Calculated properties

Crystal & Symmetry & Case & Functional & Remark & Result & experiment \\
\hline
La4Hf2O & I4/mmm & - & BEEF-vdW & - & density of states within about 0.2 eV of the Fermi energy 1.210 states/eV per atom & - \\
Y$_4$Ni$_3$Pt & #123 & in the Y$_4$Rh$_3$Pt lattice & HSE06 & - & density of states within about 0.2 eV of the Fermi energy 0.414 states/eV per atom & - \\
La4Ru4AlGa & C2 & +2.4% biaxial strain in the (100) plane & r²SCAN & - & density of states within about 0.2 eV of the Fermi energy 0.421 states/eV per atom; strain energy E$_s$ 7.327 meV atom⁻¹; mean in-plane stress σ$_∥$ (positive = tensile) 2.268 GPa & - \\
Hf$_3$Pd$_2$In$_3$ & #189 & - & HSE03 & - & density of states within about 0.2 eV of the Fermi energy 0.467 states/eV per atom & - \\
RuNiAg$_2$Al$_6$ & #38 & - & r²SCAN & - & density of states within about 0.2 eV of the Fermi energy 0.327 states/eV per atom & - \\
IrAg7 & Fm-3m & at 6 GPa & r2SCAN+rVV10 & - & density of states within about 0.2 eV of the Fermi energy 0.366 states/eV per atom & - \\
Mn$_2$Ir$_3$Ge & #164 & at a pressure of 6 GPa & MS-PBEl & - & density of states within about 0.2 eV of the Fermi energy 0.355 states/eV per atom; spin polarization around the Fermi energy 98.56 %; maximum atom-resolved spin moment 3.706 Bohr magnetons & - \\
Ni$_2$PtCu$_4$Al$_3$ & #156 & - & PBEsol & - & density of states within about 0.2 eV of the Fermi energy 0.407 states/eV per atom & - \\
Ti$_4$RhCu & #65 & - & PBEsol & - & density of states within about 0.2 eV of the Fermi energy 0.551 states/eV per atom & - \\
Cu$_6$CoNi & #187 & - & r²SCAN & - & density of states within about 0.2 eV of the Fermi energy 0.474 states/eV per atom; maximum atom-resolved spin moment 1.895 Bohr magnetons & - \\
Nb3Au & Pm-3n & -3.6% biaxial strain in the (001) plane & AM05 & - & density of states within about 0.2 eV of the Fermi energy 1.339 states/eV per atom & - \\
Sr2PtAg & R3m & - & optB86b-vdW & - & density of states within about 0.2 eV of the Fermi energy 0.652 states/eV per atom & - \\
Si2CGe & C2/m & - & BLYP & doubtful: a label or description may not fit the structure that was computed & density of states within about 0.2 eV of the Fermi energy 0.316 states/eV per atom & - \\
W$_2$SeTe$_3$ & #6 & under biaxial strain of +2.25% in the (001) plane, other dimensions fixed & mBEEF & - & density of states within about 0.2 eV of the Fermi energy 0.177 states/eV per atom & - \\
Mn2IrCo2PdGa2 & P-4m2 & +1.2% biaxial strain in the (001) plane & BEEF-vdW & - & density of states within about 0.2 eV of the Fermi energy 0.332 states/eV per atom; spin polarization around the Fermi energy 62.65 %; maximum atom-resolved spin moment 3.324 Bohr magnetons & - \\
WRu$_8$ & #139 & - & MVS & - & density of states within about 0.2 eV of the Fermi energy 1.055 states/eV per atom & - \\
MgLu3Rh3Zn2 & Amm2 & - & HSE06 & - & density of states within about 0.2 eV of the Fermi energy 0.378 states/eV per atom & - \\
Ti3MoSi2 & Fmm2 & - & TM & - & density of states within about 0.2 eV of the Fermi energy 0.771 states/eV per atom & - \\
Ga2Zr6SO & Fm-3m & - & PBEsol & - & density of states within about 0.2 eV of the Fermi energy 0.708 states/eV per atom & - \\
TaPd$_2$Al & #194 & - & MS-B86bl & - & density of states within about 0.2 eV of the Fermi energy 0.600 states/eV per atom & - \\
MnRuRhGe & #216 & - & r²SCAN & - & density of states within about 0.2 eV of the Fermi energy 0.547 states/eV per atom; mean magnitude of the group velocity on the Fermi surface 2.828 10⁵ m/s; spin polarization around the Fermi energy 88.03 %; maximum atom-resolved spin moment 3.586 Bohr magnetons & - \\
TiZr$_3$C$_3$ & #160 & - & rMS-RPBEl & - & density of states within about 0.2 eV of the Fermi energy 0.407 states/eV per atom & - \\
YCuSi & #129 & at a pressure of 6 GPa & AM05 & - & density of states within about 0.2 eV of the Fermi energy 0.412 states/eV per atom & - \\
CdPd$_2$Ag & #225 & - & PBEsol & - & density of states within about 0.2 eV of the Fermi energy 0.247 states/eV per atom; mean magnitude of the group velocity on the Fermi surface 8.339 10⁵ m/s & - \\
Ni$_3$N$_2$ & #167 & - & vdW-DF-cx & - & density of states within about 0.2 eV of the Fermi energy 1.126 states/eV per atom & - \\
CoIr$_3$ & #221 & (001) plane strained biaxially by -2.4% & PBEsol & - & density of states within about 0.2 eV of the Fermi energy 1.370 states/eV per atom; mean magnitude of the group velocity on the Fermi surface 4.112 10⁵ m/s; strain energy E$_s$ 31.45 meV atom⁻¹; mean in-plane stress σ$_∥$ (positive = tensile) -16.63 GPa & - \\
TmMn$_2$Ge$_2$ & #139 & under biaxial strain of +3% in the (110) plane, other dimensions fixed & HSE03 & - & density of states within about 0.2 eV of the Fermi energy 0.298 states/eV per atom; spin polarization around the Fermi energy -41.20 %; maximum atom-resolved spin moment 3.767 Bohr magnetons & unstrained TmMn2Ge2 (I4/mmm): ordered moment 6.63 μB (polycrystal, for Tm, 2 K, neutron powder diffraction) \\
LuNiIn$_2$ & #63 & (001) plane strained biaxially by +2.4% & PBEsol & - & density of states within about 0.2 eV of the Fermi energy 0.407 states/eV per atom; strain energy E$_s$ 7.535 meV atom⁻¹; mean in-plane stress σ$_∥$ (positive = tensile) 2.541 GPa & - \\
ScAg5As & P4/mmm & - & LDA & - & density of states within about 0.2 eV of the Fermi energy 0.557 states/eV per atom & - \\
monoclinic barium bismuthate & #12 & under uniaxial strain of -3% in the [001] direction & PBEsol & - & density of states within about 0.2 eV of the Fermi energy 0.063 states/eV per atom; strain energy E$_s$ 6.959 meV atom⁻¹; axial stress under uniaxial loading (tensile positive) -4.460 GPa & - \\
LaZrAgN & #63 & - & AM05 & - & density of states within about 0.2 eV of the Fermi energy 0.644 states/eV per atom & - \\
manganese monoboride (MnB) & #63 & (001) plane strained biaxially by +3% & HSE06 & - & density of states within about 0.2 eV of the Fermi energy 0.269 states/eV per atom; spin polarization around the Fermi energy -16.89 %; maximum atom-resolved spin moment 2.813 Bohr magnetons & - \\